DFT results

Q: What does GGA-PBEsol give for orthorhombic Ca2MgPdCu (Imm2)?
A: The volume is 22 Å³ per atom.

Task: estimate the PET-OMAD-S (machine-learned potential) result for Hf2Ti3SiCN3 (Imm2) (at 1.5 GPa).
Answer: volume 12 Å³ per atom

Q: What does PBE+D3(BJ) give for CuO (P63/mmc)?
A: The volume is 13 Å³ per atom.
When CuO (C2/c) is measured, the volume is 10.13 Å³/atom (diffraction).

Task: estimate the MACE-MPA-0 (machine-learned potential) result for orthorhombic Sn4Ge3Pb3 (Imm2).
Answer: volume 34 Å³ per atom